At the DFT (PBEsol) level, Al1 Lu1 N4 Sc2 (I4/mmm, #139) (at 6 GPa) shows an a of 4.457 Å, a unit-cell edge length c of 8.683 Å, a mass per unit volume of 6.699 g/cc, an average nearest-neighbor distance of 2.129 Å and an average nearest-neighbor distance at the 6-coordinate Lu site of 2.253 Å.
At the DFT (LDA) level, Ca2TiMnO6 (P4/mmm) (at 12 GPa) (remark: not the ground state) shows an a of 3.691 Å, a unit-cell edge length c of 7.329 Å, a mass per unit volume of 4.639 g/cc, an average nearest-neighbor distance of 1.971 Å, a minimum distance from O to its nearest neighbors of 1.786 Å and a longest O–X distance (X = first-shell neighbor) of 1.878 Å.
At the DFT (PBEsol) level, WSn3O8 (Pmmm) shows an a of 3.174 Å, a lattice parameter b of 6.755 Å, a unit-cell edge length c of 6.855 Å, a mass per unit volume of 7.547 g/cc, an average nearest-neighbor distance of 2.036 Å and a minimum distance from W to its nearest neighbors of 1.940 Å.
At the DFT (PBE) level, Al3 Y2 Zr3 (Amm2, #38) (ε_biax = -1% in the (010) plane) shows an a of 4.957 Å, a lattice parameter b of 6.597 Å, a unit-cell edge length c of 10.96 Å, a mass per unit volume of 4.934 g/cc, an average nearest-neighbor distance of 2.939 Å and a minimum distance from Al to its nearest neighbors of 2.799 Å.
At the DFT (PBE) level, Ag1 Cu2 In2 Ni1 (P-6m2, #187) (at 1.5 GPa) shows an a of 4.512 Å, a unit-cell edge length c of 5.463 Å, a mass per unit volume of 9.020 g/cc, an average nearest-neighbor distance of 2.602 Å, a minimum distance from Cu to its nearest neighbors of 2.596 Å and a longest Cu–X distance (X = first-shell neighbor) of 2.974 Å.
At the DFT (r2SCAN) level, Mg5 O6 Zn1 (Amm2, #38) shows an a of 4.211 Å, a lattice parameter b of 3.484 Å, a unit-cell edge length c of 18.07 Å, a mass per unit volume of 3.543 g/cc and an average nearest-neighbor distance of 2.006 Å.
According to DFT (LDA), Co2Ag3Cu11 (P3m1) has an a of 2.580 Å, a unit-cell edge length c of 33.17 Å, a mass per unit volume of 9.903 g/cc and an average nearest-neighbor distance of 2.497 Å.
At the rev-vdW-DF2 level, PbSiSe3 (R3m) (-1.6% biaxial strain in the (0001) plane) shows an a of 3.605 Å, a unit-cell edge length c of 33.16 Å, a mass per unit volume of 6.304 g/cc, an average nearest-neighbor distance of 2.618 Å, a minimum distance from Se to its nearest neighbors of 2.514 Å and a longest Se–X distance (X = first-shell neighbor) of 2.765 Å.
According to rev-vdW-DF2, PtTe (R-3m) has an a of 3.986 Å, a unit-cell edge length c of 20.22 Å, a mass per unit volume of 11.56 g/cc, an average nearest-neighbor distance of 2.621 Å, a minimum distance from Te to its nearest neighbors of 2.621 Å and a longest Te–X distance (X = first-shell neighbor) of 2.621 Å. Experiment gives it a = 3.953, c = 19.794 Å (single crystal, 200 K, single-crystal X-ray diffraction).
According to DFT (PBEsol), purple plague (AuAl₂) (Fm-3m, #225) (at 12 GPa) has an a of 5.833 Å, a mass per unit volume of 8.398 g/cc, an average nearest-neighbor distance of 2.526 Å, a minimum distance from Au to its nearest neighbors of 2.526 Å, a longest Au–X distance (X = first-shell neighbor) of 2.526 Å and a volume change of -8.182 %. In experiments on AuAl2 (C1 (fluorite or antifluorite type), Fm-3m) at ambient pressure, a = 5.99 Å. In experiments on AuAl2 (C1, Fm-3m) at ambient pressure, the density is 7.5 g/cm³.
At the DFT (PBE) level, I1 Mg1 N1 Zn1 (R3m, #160) (at 12 GPa) shows an a of 3.400 Å, a unit-cell edge length c of 18.31 Å, a mass per unit volume of 6.266 g/cc, an average nearest-neighbor distance of 2.338 Å, a minimum distance from Zn to its nearest neighbors of 2.141 Å and a longest Zn–X distance (X = first-shell neighbor) of 2.141 Å.
According to DFT (PBEsol), B3 C3 Ce1 (R3m, #160) (ε_biax = -3% in the (0001) plane) has an a of 5.843 Å, a unit-cell edge length c of 6.480 Å, a mass per unit volume of 5.423 g/cc, an average nearest-neighbor distance of 1.656 Å, a minimum distance from B to its nearest neighbors of 1.527 Å and a longest B–X distance (X = first-shell neighbor) of 1.593 Å.
According to PBE+D3(BJ), trigonal selenium (P3₂21, #154) (-0.8% [11-20] uniaxial strain) has an a of 4.058 Å, a unit-cell edge length c of 5.144 Å, a mass per unit volume of 5.391 g/cc, an average nearest-neighbor distance of 2.445 Å, a minimum distance from Se to its nearest neighbors of 2.445 Å and a longest Se–X distance (X = first-shell neighbor) of 2.447 Å. Measurements on unstrained Se (hexagonal (gray, γ), P3121) find a = 4.35, c = 4.96 Å (291 K). Measurements on unstrained Se (hexagonal, P3121) find a density of 4.8 g/cm³ (300 K).
At the DFT (PBEsol) level, Ni2 Ru1 Si6 (P-3m1, #164) (ε_biax = +2.4% in the (0001) plane) shows an a of 3.945 Å, a unit-cell edge length c of 9.374 Å, a mass per unit volume of 5.086 g/cc, an average nearest-neighbor distance of 2.359 Å, a minimum distance from Si to its nearest neighbors of 2.317 Å and a longest Si–X distance (X = first-shell neighbor) of 2.818 Å.
According to DFT (PBEsol), fluorite-type strontium chloride (Fm-3m, #225) has an a of 6.917 Å, a mass per unit volume of 3.182 g/cc and an average nearest-neighbor distance of 2.995 Å. In the lab, it shows a = 6.98 Å (C1 (fluorite or antifluorite type)) and a density of 3.094 g/cm³.
According to DFT (PBE), GeAs2S2Te2 (I-4m2) has an a of 5.664 Å, a unit-cell edge length c of 10.44 Å, a mass per unit volume of 5.371 g/cc and an average nearest-neighbor distance of 2.699 Å.
According to DFT (PBEsol), GaP (gallium phosphide) (R-3m, #166) has an a of 3.830 Å, a unit-cell edge length c of 19.07 Å, a mass per unit volume of 4.141 g/cc, an average nearest-neighbor distance of 2.287 Å, a minimum distance from Ga to its nearest neighbors of 2.369 Å and a longest Ga–X distance (X = first-shell neighbor) of 2.449 Å. Experimentally, GaP (cubic -43m, F-43m) has a density of 4130 kg/m³.
According to DFT (PBEsol), CdZnW2O8 (P2) (+1.5% biaxial strain in the (010) plane) has an a of 4.911 Å, a lattice parameter b of 5.741 Å, a unit-cell edge length c of 5.079 Å, a mass per unit volume of 7.811 g/cc, an average nearest-neighbor distance of 1.901 Å and a minimum distance from Zn to its nearest neighbors of 2.070 Å.
According to DFT (PBEsol), CsBiO3 (Pm-3m) has an a of 4.341 Å, a mass per unit volume of 7.913 g/cc, an average nearest-neighbor distance of 2.350 Å, a minimum distance from Bi to its nearest neighbors of 2.171 Å and a longest Bi–X distance (X = first-shell neighbor) of 2.171 Å.
According to rev-vdW-DF2, Mo1 S1 Se3 W1 (P3m1, #156) has an a of 3.269 Å, a unit-cell edge length c of 12.87 Å, a mass per unit volume of 7.653 g/cc and an average nearest-neighbor distance of 2.502 Å.
According to DFT (PBE), Ni2TeCS2 (P21) (+0.5% biaxial strain in the (001) plane) has an a of 5.377 Å, a lattice parameter b of 5.971 Å, a unit-cell edge length c of 5.988 Å, a mass per unit volume of 5.565 g/cc, an average nearest-neighbor distance of 2.028 Å and a minimum distance from C to its nearest neighbors of 1.708 Å.
According to DFT (PBE), NiCuAl2 (P4/mmm) has an a of 2.928 Å, a unit-cell edge length c of 5.919 Å, a mass per unit volume of 5.768 g/cc, an average nearest-neighbor distance of 2.526 Å, a minimum distance from Ni to its nearest neighbors of 2.506 Å and a longest Ni–X distance (X = first-shell neighbor) of 2.506 Å.
At the DFT (PBE) level, 2H-barium manganite (P6₃/mmc, #194) shows an a of 5.759 Å, a unit-cell edge length c of 4.926 Å, a mass per unit volume of 5.640 g/cc and an average nearest-neighbor distance of 2.114 Å. Experimentally, it has a = 5.7, c = 4.8 Å (BaNiO3 type, low-temperature form). Experimentally, BaMnO3 (β, hexagonal, P63/mmc) has a density of 6.11 g/cm³ (X-ray density).
According to DFT (PBE), O6 Sn1 Sr2 Ti1 (P4/mmm, #123) has an a of 4.031 Å, a unit-cell edge length c of 8.024 Å, a mass per unit volume of 5.576 g/cc and an average nearest-neighbor distance of 2.144 Å.
At the DFT (PBEsol) level, LiInO₂ (lithium indium oxide) (I4₁/amd, #141) (ε_biax = +3.6% in the (001) plane) shows an a of 4.495 Å, a unit-cell edge length c of 8.846 Å, a mass per unit volume of 5.713 g/cc, an average nearest-neighbor distance of 2.161 Å, a minimum distance from Li to its nearest neighbors of 2.249 Å and a longest Li–X distance (X = first-shell neighbor) of 2.292 Å. Measurements on unstrained LiInO2 (I41/amd) find a = 4.312, c = 9.342 Å (single crystal, diffraction).
According to PBE+U, Cd1 Cs1 Gd1 Se3 (Cmcm, #63) has an a of 4.346 Å, a lattice parameter b of 16.36 Å and a unit-cell edge length c of 11.31 Å. In the lab, it shows a = 4.278, b = 15.832, c = 11.155 Å (153 K, diffraction, on the paper's own axes).
According to DFT (PBEsol), C2 N4 Nb3 Ta3 (P-3m1, #164) has an a of 3.114 Å, a unit-cell edge length c of 15.27 Å, a mass per unit volume of 11.67 g/cc and an average nearest-neighbor distance of 2.180 Å.
According to DFT (PBE), zircon gadolinium vanadate has an a of 7.280 Å, a unit-cell edge length c of 6.378 Å, a mass per unit volume of 5.349 g/cc, an average nearest-neighbor distance of 1.831 Å, a minimum distance from V to its nearest neighbors of 1.724 Å and a longest V–X distance (X = first-shell neighbor) of 1.724 Å. Measurements on it find a = 7.211, c = 6.35 Å (zircon type, X-ray diffraction) and a density of 5.47 g/cm³ (single crystal).
At the DFT (r2SCAN) level, As3 B1 Ga2 (P3m1, #156) (at 0.5 GPa) shows an a of 3.803 Å, a unit-cell edge length c of 9.399 Å, a mass per unit volume of 5.290 g/cc, an average nearest-neighbor distance of 2.259 Å, a minimum distance from As to its nearest neighbors of 2.067 Å and a longest As–X distance (X = first-shell neighbor) of 2.441 Å.
At the DFT (PBE) level, a two-dimensional crystal of As1 P1 Se2 Te1 (uniaxial strain of +3% in the sheet plane, transverse to the shortest primitive vector) shows an a of 3.772 Å, a lattice parameter b of 10.21 Å, an average nearest-neighbor distance of 2.504 Å, a distance between the outermost atomic planes of 5.490 Å, a minimum distance from Te to its nearest neighbors of 2.634 Å and a longest Te–X distance (X = first-shell neighbor) of 2.806 Å.
According to DFT (PBEsol), Ge1 Ir1 Pt1 Si1 (P2₁/m, #11) (-1.5% [010] uniaxial strain) has an a of 5.469 Å, a lattice parameter b of 3.560 Å, a unit-cell edge length c of 6.204 Å, a mass per unit volume of 13.42 g/cc, an average nearest-neighbor distance of 2.423 Å and a minimum distance from Pt to its nearest neighbors of 2.444 Å.
According to rVV10, GeBi2S2Te2 (R3m) (at 0.5 GPa) has an a of 4.190 Å, a unit-cell edge length c of 39.54 Å, a mass per unit volume of 6.711 g/cc, an average nearest-neighbor distance of 2.889 Å, a minimum distance from Te to its nearest neighbors of 3.122 Å and a longest Te–X distance (X = first-shell neighbor) of 3.179 Å.